First-principles data

[HISS] Rb2CdSnTe4 in I-42m: calculated Eg (HISS) = 1.82 eV, calculated Eg^dir − Eg (HISS) = 0.32 eV
[HISS] MgZn4O5 in Cmc21: calculated Eg (HISS) = 3.93 eV, calculated Eg^dir − Eg (HISS) = 0.00 eV [measured: Mg0.2Zn0.8O (wurtzite, P63mc): band gap = 3.58 eV (film, 300 K, UV-Vis transmittance and reflectance)]
[HISS] stannite CuZn₂InS₄ in I4̄2m, No. 121: calculated Eg (HISS) = 2.58 eV, calculated Eg^dir − Eg (HISS) = 0.00 eV
[HISS] monoclinic AgCuMgSiS₄ in Pc, No. 7: calculated Eg (HISS) = 3.46 eV, calculated Eg^dir − Eg (HISS) = 0.00 eV
[HISS] defect chalcopyrite HgGa2Se4 in I-4: calculated Eg (HISS) = 2.20 eV, calculated Eg^dir − Eg (HISS) = 0.00 eV [measured: band gap = 1.95 eV (single crystal, photoelectric measurements)]
[HISS] tetragonal ordered Mg₀.₅Cd₀.₅S in P4̄m2, No. 115: calculated Eg (HISS) = 3.65 eV, calculated Eg^dir − Eg (HISS) = 0.00 eV
[HISS] D022 VAl₃ in I4/mmm, No. 139: calculated Eg (HISS) = 0.00 eV
[HISS] tetragonal Ga₂TeSe₂ in I4₁md, No. 109: calculated Eg (HISS) = 2.89 eV, calculated Eg^dir − Eg (HISS) = 0.10 eV
[HISS] orthorhombic CaSn₂O₃ in Pnma, No. 62: calculated Eg (HISS) = 2.36 eV, calculated Eg^dir − Eg (HISS) = 0.06 eV
[HISS] tetragonal CuN₃ in I4₁/amd, No. 141: calculated Eg (HISS) = 2.47 eV, calculated Eg^dir − Eg (HISS) = 0.00 eV [measured: CuN3 (I41/a): band gap = 4.17 eV]
[HISS] MgSn2O3 in Cmcm: calculated Eg (HISS) = 1.50 eV, calculated Eg^dir − Eg (HISS) = 0.39 eV